Calculated properties

Task: estimate the LDA result for ordered Ga$_{0.5}$Al$_{0.5}$P (#115) (-0.8% isotropic strain within the (100) plane).
Answer: harmonic mean of the directional hole effective masses 0.264 m_0

Q: What does SCAN give for Ga$_4$PAs$_2$Sb (#1) (P1 atomic arrangement with 60% mixed pairs) (remark: doubtful: it includes the strain energy of another functional's geometry)?
A: The E$_f$ is -0.3 eV/atom.

Q: What does GGA-PBEsol give for a free-standing 2D crystal of PbGeCTe (remark: doubtful)?
A: The WF is 3.3 eV.

Task: estimate the WC result for TaTiSi$_2$ (#65).
Answer: density of states within about 0.2 eV of the Fermi energy 0.544 states/eV per atom and Fermi velocity averaged over the Fermi surface 4.417 10⁵ m/s

Task: estimate the revPBE result for CaMgOS (#47).
Answer: calculated direct gap E$_g$,dir 0.709 eV

Task: estimate the GGA-PBEsol result for MnCo3Ni (R3m) (at 6 GPa).
Answer: a-axis lattice constant 2.417 Å, cell parameter along the c axis 29.74 Å, mass density 9.613 g/cm^3, average nearest-neighbor distance 2.393 Å, minimum first-shell distance around Co 2.376 Å and distance from cobalt to the furthest atom in its first coordination sphere 2.456 Å

Task: estimate the r²SCAN result for TaVN2 (P-6) (+0.75% uniaxial strain along [1-100]).
Answer: cell volume per atom 10 Å³/atom

Task: estimate the GGA-PBEsol result for In$_3$SbS$_3$ (#161).
Answer: average electron effective mass 0.27 m_0

Task: estimate the GGA-PBEsol result for MgCdW$_2$O$_6$ (#31) (-3.6% equibiaxial strain in (010), other strain components zero) (remark: doubtful: the average over energy may be far from the value at the Fermi level itself, and can even change the other way).
Answer: density of states within about 0.4 eV of the Fermi energy 0.339 states/eV per atom

Q: What does GGA-PBE give for ordered Zr$_{0.5}$Ti$_{0.5}$N (#123)?
A: The density of states within about 0.2 eV of the Fermi energy is 0.432 states/eV per atom and the Fermi velocity averaged over the Fermi surface is 7.039 10⁵ m/s.

Q: What does GGA-PBE give for ordered In$_{0.125}$Al$_{0.875}$N (#6)?
A: The lowest optical-branch frequency at the BZ center (negative for an imaginary mode) is 103.9 1/cm, the relative permittivity ε$_r$ (electronic contribution, averaged over directions) is 4.900 and the isotropically averaged refractive index n(λ → ∞) is 2.214.

Task: estimate the PET-OMat-S (machine-learned potential) result for TaNb$_3$C$_2$N$_2$ (#139).
Answer: cell volume per atom 11 Å³/atom

As measured, BeTe (F-43m) has a highest zone-centre phonon of 461 cm⁻¹ (film, Raman scattering).
Task: estimate the RPBE result for zincblende beryllium telluride (remark: without LO-TO splitting).
Answer: highest Γ-point phonon frequency 444 1/cm

Q: What does PET-OMat-S (machine-learned potential) give for a sheet of PtSe2?
A: The average in-plane Young's modulus of the sheet is 54.98 N/m.

Task: estimate the MACE-MPA-0 (machine-learned potential) result for HfRu2IrO8 (Pmmm) (+1.5% biaxial strain in the (100) plane).
Answer: energy relative to the unstrained structure 4.571 meV per atom and avg. in-plane stress (+ = tension) 4.148 GPa

As measured, IrSi (Pnma) has a volume of 13.99 Å³/atom (diffraction).
Task: estimate the GGA-PBE result for iridium monosilicide (#198).
Answer: cell volume per atom 14 Å³/atom